Simulation summary

rev-vdW-DF2 run on cassiterite (tin(IV) oxide), at 8 GPa finished: cell volume per atom = 12.2 A^3/atom; vs observed: SnO2 (P42/mnm) at ambient pressure: volume = 11.91 Å³/atom (diffraction)